Computed values

Within vdW-DF, Sr₂ScTaO₆ [Amm2, no. 38] is found to have a mean electron effective mass of 0.47 m_e.
A nanosheet of WMoS₂Se₂ (biaxially strained in plane by +0.75%) was studied in DFT-PBEsol, where its hole mass (harmonic mean over directions) equals 0.498 m_e, its energy relative to the unstrained cell equals 1.660 meV/atom and its mean in-plane stress, positive in tension equals 1.180 N/m.
Within MACE-MPA-0 (machine-learned potential), cubic perovskite rubidium lead tribromide (at 4 GPa) is found to have a volume of 36.7 Å³/atom.
In7AlP7As [Pm] was studied in DFT-r2SCAN, where its shortest distance from In to its first shell of neighbours equals 2.529 Å and its longest distance from In to its first shell of neighbours equals 2.615 Å.
BiSbSe₄ [Cmmm, no. 65] was studied in MACE-MPA-0 (machine-learned potential), where its volume equals 30.9 Å³/atom.
Within HSE03, BaCaTi₂O₆ [Pmm2, no. 25] is found to have a calculated smallest direct gap of 3.474 eV.
Within DFT-r2SCAN, AuTlMn₃O₈ [Cm, no. 8] is found to have a calculated band gap of 0.00 eV.
Within SevenNet-l3i5 (machine-learned potential), α-BFO (remark: not the ground state) is found to have a volume of 12.9 Å³/atom. Measurements on it find a volume of 12.40 Å³/atom (10 K, diffraction).
Hf₃CN₂ [C2/m, no. 12] (-3% equibiaxial strain in (001)) was studied in DFT-r2SCAN, where its longest distance from Hf to its first shell of neighbours equals 2.320 Å and its strain normal to the (001) plane equals 1.520 %.
NaH₂AlCO₅ [Imma, no. 74] (uniaxial strain ε = +2% along [001]) was studied in DFT-PBEsol, where its volume equals 9.7 Å³/atom. Measurements on unstrained NaH2AlCO5 (Imma) find a volume of 9.84 Å³/atom (diffraction).
Within CHGNet 0.3.0 (machine-learned potential), RbNbF₃ [Pm3̄m, no. 221] (uniaxial strain ε = +2.4% along [110]) is found to have an energy relative to the unstrained cell of 1.072 meV/atom and a uniaxial stress, positive in tension of 0.660 GPa.
Within DFT-PBE, SnSiO₄ [I4̄, no. 82] is found to have a calculated smallest direct gap of 3.588 eV.
Within DFT-PBE, silicon dioxide (SiO₂) [Pna2₁, no. 33] (-1.5% equibiaxial strain in (001)) (remark: doubtful) is found to have a hole mass (harmonic mean over directions) of 3.945 m_e.
HfPtTe₄ [P2/m, no. 10] was studied in r2SCAN+D3(BJ), where its formation energy equals -0.58 eV/atom.
Within LAK, HfCoNi₂Si₄ [Pm, no. 6] is found to have a density of states within about 0.2 eV of the Fermi level of 0.423 states/eV per atom.
Within DFT-PBE, BaC2 [C2/c] is found to have a volume of 23.6 Å³/atom.
natrite (soda ash) (uniaxial strain ε = +2% along [001]) was studied in PBE+D3, where its volume equals 11.7 Å³/atom. Experiment gives unstrained Na2CO3 (C2/m) a volume of 11.52 Å³/atom (diffraction).
Within GLLB-SC, GaAlN₂ [P3m1, no. 156] (+2% equibiaxial strain in (0001)) is found to have a mean electron effective mass of 0.24 m_e.
Within PET-MAD-S 1.6 (machine-learned potential), KMgSb [P4/nmm, no. 129] (-3% equibiaxial strain in (001)) is found to have an energy relative to the unstrained cell of 9.637 meV/atom and a mean in-plane stress, positive in tension of -1.708 GPa.
Within DFT-PBEsol, PdNiGeSi [P4mm] is found to have a lattice constant a of 3.302 Å, a lattice constant c of 4.929 Å, a density of 8.211 g/cm³, a mean distance to the nearest neighbour of 2.367 Å, a shortest distance from Ge to its first shell of neighbours of 2.361 Å and a longest distance from Ge to its first shell of neighbours of 2.809 Å.
Within PW91, GaLuO3 [R-3] is found to have a calculated smallest direct gap of 3.621 eV.
Na₂H₄NiSe₂O₁₀ [P1̄, no. 2] (+1% equibiaxial strain in (100)) was studied in mBJ, where its largest spin moment on one atom equals 1.843 μB.
Li₃V₃S₅Se [Cm, no. 8] was studied in DFT-PBEsol, where its volume equals 14.8 Å³/atom.
Within DFT-PBE, a nanosheet of NiClI (biaxially strained in plane by -1.2%) (remark: doubtful) is found to have a largest spin moment on one atom of 1.320 μB.
Ba4Y2ScAlSe10 [Cm] was studied in DFT-PBEsol, where its calculated smallest direct gap equals 1.525 eV.
magnesium zirconate (MgZrO₃) [I4/mcm, no. 140] was studied in DFT-PBE, where its formation energy equals -2.74 eV/atom.
Pb₃Mg₃Sb₂WO₁₄ [P321, no. 150] was studied in DFT-PBE, where its volume equals 15.9 Å³/atom.
Within GW (G0W0@PBE), W2SSe3 [P3m1] (+0.5% uniaxial strain along [1-100]) is found to have a calculated band gap of 1.18 eV.
MnFePd3Ni3 [Pmm2] (+0.8% uniaxial strain along [001]) was studied in DFT-PBEsol, where its net magnetic moment equals 1.20 μB/atom.
cubic STO [Pm3̄m, no. 221] was studied in DFT-PBEsol, where its mean electron effective mass equals 0.54 m_e. When it is measured, the electron mass is 1.3 m_e (density-of-states, degenerate n-type, Schottky barrier tunnelling).
Sn₃PO₄F₃ [R3, no. 146] (-1% equibiaxial strain in (0001)) was studied in DFT-PBE, where its mean electron effective mass equals 0.89 m_e.
Within DFT (LDA), TaVO₅ [I4mm, no. 107] (remark: doubtful: it includes the strain energy of another functional's geometry) is found to have a formation energy of -2.79 eV/atom.